At the SCAN level, In3Lu (Pm-3m, #221) (remark: doubtful) shows a mean Fermi velocity of 7.638 10⁵ m/s. At the LDA level, hcp Zn (remark: doubtful) shows a mean Fermi velocity of 14.05 10⁵ m/s. According to PBE, D022 Ga3Ta (remark: doubtful) has a mean Fermi velocity of 3.756 10⁵ m/s. According to PBEsol, hcp La (P63/mmc) (-0.75% biaxial strain in the (10-10) plane) (remark: doubtful) has a mean Fermi velocity of 3.392 10⁵ m/s. According to WC, CuNi (R-3m, #166) (same cell size and shape as PtCu) has a mean Fermi velocity of 2.845 10⁵ m/s and a largest spin moment on one atom of 0.357 μB. According to PBEsol, CoTi2 (Fm-3m) (remark: doubtful) has a mean Fermi velocity of 2.817 10⁵ m/s. At the r2SCAN level, α-NiS (P63/mmc, #194) (-0.8% axial strain in the [1-100] direction) (remark: doubtful) shows a mean Fermi velocity of 3.203 10⁵ m/s. At the PBE level, cubic O3Re (Pm-3m, #221) (-0.75% axial strain in the [110] direction) shows a mean Fermi velocity of 8.706 10⁵ m/s. According to r2SCAN+rVV10, AuCu3-type In3Sc (Pm-3m, #221) (remark: doubtful) has a mean Fermi velocity of 6.056 10⁵ m/s. According to PBE, dhcp Ag (initial symmetry P63/mmc) (remark: doubtful) has a mean Fermi velocity of 13.71 10⁵ m/s and an energy relative to the fcc structure of -3.81 meV/atom. According to PBEsol, Ti (P6/mmm, #191) has a mean Fermi velocity of 2.354 10⁵ m/s, a shear modulus (Hill average) of 64.36 GPa, a Young's modulus (Hill average) of 163.7 GPa, an elastic constant C11 of 205.9 GPa, an elastic constant C12 of 86.69 GPa and an elastic constant C13 of 57.84 GPa. In the lab, it shows a shear modulus of 60 GPa (polycrystal, resonant ultrasound), a Young's modulus of 152 GPa (polycrystal, resonant ultrasound), a C11 of 178.9 GPa (300 K, measured polycrystal stiffness), a C12 of 90.2 GPa (300 K, measured polycrystal stiffness) and a C13 of 60.8 GPa (300 K, measured polycrystal stiffness). According to LDA, AlMoNbTi (F-43m, #216) has a mean Fermi velocity of 2.216 10⁵ m/s. At the PBEsol level, SZr (P4/nmm, #129) (remark: doubtful) shows a mean Fermi velocity of 5.089 10⁵ m/s. According to r2SCAN+SOC, Hf2CuAl (Fm-3m) has a mean Fermi velocity of 2.948 10⁵ m/s. At the PBE+rVV10L level, hcp Mg (P63/mmc) (+3% biaxial strain in the (10-10) plane) (remark: doubtful) shows a mean Fermi velocity of 9.633 10⁵ m/s and an energy relative to the unstrained cell of 4.394 meV/atom. According to PBE, L12 ScGa3 (Pm-3m) (remark: doubtful) has a mean Fermi velocity of 6.435 10⁵ m/s. According to revPBE, B2 TiOs (Pm-3m) (remark: doubtful) has a mean Fermi velocity of 6.838 10⁵ m/s. At the PBEsol level, alpha-Ta2C (P-3m1) (+2% uniaxial strain along [0001]) (remark: doubtful) shows a mean Fermi velocity of 3.905 10⁵ m/s, a Drude plasma energy (mean over directions) of 3.405 eV, a Drude plasma energy (in the basal plane) of 3.275 eV and a Drude plasma energy (along c) of 3.652 eV. According to PBE, AlZn (Fd-3m, #227) has a mean Fermi velocity of 13.30 10⁵ m/s. According to r2SCAN, Ga2Y (P6/mmm, #191) (-2.25% biaxial strain parallel to (11-20)) has a mean Fermi velocity of 6.720 10⁵ m/s, a Drude plasma energy (mean over directions) of 5.031 eV and a resistivity times mean free path, ρλ (mean over directions) of 14.38 10⁻¹⁶ Ω m². According to LDA, HfTiN2 (P-6m2) (on the lattice of HfZrN2) (remark: doubtful) has a mean Fermi velocity of 3.711 10⁵ m/s. According to PBEsol, L12 Cu3Pd (+1.6% biaxial strain parallel to (001), zero out-of-plane strain) (remark: doubtful) has a mean Fermi velocity of 6.835 10⁵ m/s. At the LDA level, AgMo (P4/nmm, #129) (remark: doubtful) shows a mean Fermi velocity of 4.195 10⁵ m/s. At the RPBE level, B2 AuZn (Pm-3m, #221) (remark: doubtful) shows a mean Fermi velocity of 15.93 10⁵ m/s.